C incorporated on the Si sublattice in ordered Sn0.125Ge0.625Si0.25 in Amm2 (1 in 8) was studied in HSE06, where its calculated widest gap near the Fermi level equals 0.219 eV and its calculated gap between filled and empty levels equals 0.219 eV.

MgYSn2 in I-42m was studied in r2SCAN+rVV10, where its density of states within about 0.4 eV of the Fermi level equals 0.246 states/eV per atom.

ZrNi2Sn in P63/mmc was studied in PBEsol, where its lowest optical phonon at the zone centre (negative if imaginary) equals 95.17 cm⁻¹.

Au4Lu in I4/m was studied in r2SCAN, where its density of states within about 0.4 eV of the Fermi level equals 0.252 states/eV per atom.

Within HISS, MoV10 (001) in C2/m (11.2 Å film) is found to have a work function of 3.92 eV.

Sb2SeTe2 in P-1 was studied in HSE06+D3, where its calculated band gap equals 0.42 eV. As measured, Sb2SeTe2 (alloy, R-3m) has a band gap of 0.24 eV (300 K, infrared transmission).

Within HISS+SOC, ordered TaPtSi0.5Ge0.5 in Pmn21 is found to have a density of states within about 0.4 eV of the Fermi level of 0.389 states/eV per atom.

Ag3AuSn in Cm was studied in r2SCAN, where its volume equals 18.6 Å³/atom.

Within r2SCAN, a neutral Al vacancy in TiTaAl2 in P4/mmm (32-atom cell) is found to have a mean outward shift of the defect site's first shell of neighbours of -0.018 Å and a largest shift of a host atom of 0.047 Å.

Na incorporated on the Sc sublattice (site 1 of 2) in O6ScY3 in R-3 (1 in 4) was studied in r2SCAN, where its calculated widest gap near the Fermi level equals 4.973 eV and its calculated gap between filled and empty levels equals 0.000 eV.

Cl substituting for O (next to 1 Mg and 2 Ni) in Mg2Ni3O8 in C2/m (1 in 16) was studied in PBEsol+DMFT, where its largest lasting moment of a d shell in the paramagnet equals 0.304 μB and its largest instantaneous moment of a d shell equals 1.237 μB.

Within PBEsol, Se substituting for Cl (4-fold site) in RbAuCl4 in C2/c (1 in 24) is found to have a calculated gap between filled and empty levels of 0.560 eV.

Within PBEsol, Sb2Ti8Zn (001) in C2/m (6.4 Å film) is found to have a work function of 3.72 eV.

Within PET-OMat-S (machine-learned potential), the (100) surface of MoNiSi in Pnma (11.9 Å film) is found to have a surface energy of 2.90 J/m2.

AlY2Zn (110) in P4/mmm (7.5 Å film) was studied in WC, where its density of states within about 0.2 eV of the Fermi level equals 0.864 states/eV per atom.

Within r2SCAN, a neutral Ag monovacancy (site 2 of 5) in Ag12InSn3 in P4/mmm (32-atom cell) is found to have a mean outward shift of the defect site's first shell of neighbours of -0.027 Å and a largest shift of a host atom of 0.046 Å.

Within MACE-MPA-0 (machine-learned potential), PbSe4Zn3 in Pm-3m is found to have a bulk modulus of 63 GPa.

Hf incorporated on the Sc sublattice (11-fold site) in RuSc6Te2 in P31m (1 in 18) was studied in v2-sregTM, where its density of states within about 0.4 eV of the Fermi level equals 0.896 states/eV per atom.

Within r2SCAN, LaN2OTa in Fmmm is found to have an electron effective mass of 0.38 m_e.

Within LDA, a neutral F monovacancy in double perovskite BiCs2F6Na (30-atom cell) is found to have a net spin moment of the cell of 1 μB and a largest spin moment on one atom of 0.552 μB.

NbO4V in Cmm2 was studied in PET-OMat-S (machine-learned potential), where its volume equals 11.7 Å³/atom.

Cl4HNa5 (100) in I4/mmm (3.9 Å film) was studied in HSE06, where its surface energy equals 0.27 J/m2.

Within PET-OMAD-S (machine-learned potential), Au2In2Pd3Sn (11-20) in R3m (4.4 Å film) is found to have a surface energy of 0.90 J/m2.

Within vdW-DF-C09, CoGe2ScZr in C2/m is found to have a density of states within about 0.4 eV of the Fermi level of 0.627 states/eV per atom.

Within SG4, Au6HfMg5 (100) in C2/m (13.9 Å film) is found to have a calculated band gap of 0.00 eV.

Within r2SCAN, CaHfN2 (11-20) in R-3m (11.4 Å film) is found to have a calculated smallest direct gap of 1.004 eV.

Within r2SCAN, Ta incorporated on the Cd sublattice in CdSe in Fm-3m (1 in 27) is found to have a lattice constant a of 5.693 Å, a mean distance from the doped site to its 6 nearest neighbours of 2.632 Å and a change in volume per atom of 0.394 %.

Ge incorporated on the Ga sublattice in GaNi2O4 in I41/amd (1 in 4) was studied in LDA (remark: doubtful: it includes the strain energy of another functional's geometry), where its substitution energy equals 0.40 eV.

Within PBEsol, Ru4ScZr3 in R-3m (remark: without LO-TO splitting) is found to have a highest zone-center phonon of 258 cm-1.

Within HSE06, Ga substituting for Fe in FeZnSn2O6 in R3 (1 in 4) is found to have a density of states within about 0.4 eV of the Fermi level of 0.034 states/eV per atom, a spin polarisation near the Fermi level of -4.95 %, a net spin moment of the cell of 11.98 μB and a largest spin moment on one atom of 3.550 μB.

Zn substituting for Cu in CoAg2Cu in Cm (1 in 9) was studied in r2SCAN, where its lattice constant a equals 4.764 Å, its lattice constant b equals 2.737 Å, its lattice constant c equals 9.097 Å, its mean distance from the doped site to its 12 nearest neighbours equals 2.720 Å and its change in volume per atom equals 0.975 %.

YAlO3 in Pnma was studied in HSE06, where its density equals 5.374 g/cm³, its mean distance to the nearest neighbour equals 1.970 Å, its lattice constant a equals 5.328 Å, its lattice constant b equals 7.360 Å, its lattice constant c equals 5.166 Å and its mean distance from Al to its 6 nearest neighbours equals 1.908 Å. When it is measured, the density is 5.37 g/cm³ (298 K, Ce-activated) and a = 3.68 Å (perovskite, pseudocubic one-formula cell, on the paper's own axes).